Q: What does r²SCAN give for the silver iridium fluoride AgIrF6 (P-1, no. 2)?
A: The V/N is 14.5 Å³/atom.

Q: What does r²SCAN give for F6SnSrXe2 (Fm-3m, no. 225)?
A: The V/N is 19.4 Å³/atom.

In experiments on WIr (Pmma), the volume is 14.78 Å³/atom (diffraction).
Task: estimate the PBE result for WIr (P4/mmm).
Answer: V/N 15.2 Å³/atom

Task: estimate the r²SCAN result for YbIn2S4 (Cccm).
Answer: V/N 23.9 Å³/atom

Task: estimate the r²SCAN result for the strontium lanthanum titanium oxide SrLaTiO4 (P4/nmm, no. 129).
Answer: V/N 13.8 Å³/atom

Task: estimate the r²SCAN result for Ca7Mg intermetallic (Im-3m, no. 229).
Answer: V/N 40.0 Å³/atom

Task: estimate the r2SCAN+U result for Ba2GdUO6 (Fm-3m).
Answer: V/N 17.1 Å³/atom

Task: estimate the r²SCAN result for the indium aluminum phosphide In2Al5P7 (P3, no. 143).
Answer: V/N 21.9 Å³/atom

Q: What does r2SCAN+rVV10 give for the cesium rubidium indium chloride Cs2RbInCl6 (P1, no. 1)?
A: The V/N is 34.4 Å³/atom.

Q: What does r2SCAN+U give for the chromium vanadium fluoride Cr2VF6 (P21/c, no. 14)?
A: The V/N is 12.7 Å³/atom.

In the lab, CoAsS (Pca21) shows a volume of 14.49 Å³/atom (diffraction).
Task: estimate the PBE result for cobalt arsenic sulfide (Pmn21, no. 31).
Answer: V/N 14.9 Å³/atom

Task: estimate the r²SCAN result for Ca4Mn2As2Te3 (P-3m1).
Answer: V/N 27.3 Å³/atom

Q: What does PBE give for S8Te3Tl4 (R32, no. 155)?
A: The V/N is 29.9 Å³/atom.

Experimentally, LiCuO (I4/mmm) has a volume of 11.50 Å³/atom (diffraction).
Q: What does r²SCAN give for the lithium copper oxide LiCuO (F-43m, no. 216)?
A: The V/N is 9.7 Å³/atom.

Q: What does r2SCAN+D4 give for ISSc (Pmmn, no. 59)?
A: The V/N is 30.0 Å³/atom.

Task: estimate the r²SCAN result for F2IK2Na (P21/m, no. 11).
Answer: V/N 25.9 Å³/atom

Task: estimate the r²SCAN result for TiVSn intermetallic (Pnma, no. 62).
Answer: V/N 17.5 Å³/atom

Task: estimate the r2SCAN+U result for iron(II) perrhenate (P-1, no. 2).
Answer: V/N 30.6 Å³/atom

Q: What does PBE give for the lead lutetium oxide PbLu2O4 (Cmcm, no. 63)?
A: The V/N is 14.9 Å³/atom.

As measured, Co2FeGa (Fm-3m) has a volume of 11.80 Å³/atom (diffraction).
Task: estimate the r²SCAN result for Heusler Co2FeGa.
Answer: V/N 11.4 Å³/atom

Task: estimate the r2SCAN+rVV10 result for the manganese tin nitride MnSnN2 (Pna21, no. 33).
Answer: V/N 13.9 Å³/atom

Measurements on InCl (P213) find a volume of 29.56 Å³/atom (diffraction).
Task: estimate the r2SCAN+rVV10 result for indium(I) chloride (Cmcm, no. 63).
Answer: V/N 28.2 Å³/atom

Q: What does PBE give for the samarium rhodium telluride SmRhTe (F-43m, no. 216)?
A: The V/N is 24.1 Å³/atom.

Experimentally, LiBF4 (P3121) has a volume of 12.67 Å³/atom (200 K, diffraction).
Q: What does r²SCAN give for LiBF4 (C2221)?
A: The V/N is 12.9 Å³/atom.

Q: What does r²SCAN give for the sodium lithium aluminum hydride NaLi2AlH6 (R3, no. 146)?
A: The V/N is 9.2 Å³/atom.

Q: What does r2SCAN+rVV10 give for the silver zinc selenide Ag2ZnSe2 (P21, no. 4)?
A: The V/N is 21.1 Å³/atom.

Q: What does r²SCAN give for the yttrium zirconium tantalum oxide YZrTaO6 (C2/c, no. 15)?
A: The V/N is 12.7 Å³/atom.

Q: What does r²SCAN give for AlO8RbSe2 (P-1, no. 2)?
A: The V/N is 15.6 Å³/atom.

As measured, FeCr2O4 (Fd-3m) has a volume of 10.50 Å³/atom (diffraction).
Q: What does r2SCAN+U give for xieite (iron(II) chromite)?
A: The V/N is 9.6 Å³/atom.

Task: estimate the r²SCAN result for Dy2PoSi (R-3m, no. 166).
Answer: V/N 28.4 Å³/atom

Task: estimate the HSE06 result for Hg1201 (P4/mmm, no. 123).
Answer: V/N 18.4 Å³/atom

In the lab, LaCoGe (P4/nmm) shows a volume of 20.60 Å³/atom (diffraction).
Q: What does r²SCAN give for the lanthanum cobalt germanide LaCoGe (P4/nmm, no. 129)?
A: The V/N is 21.2 Å³/atom.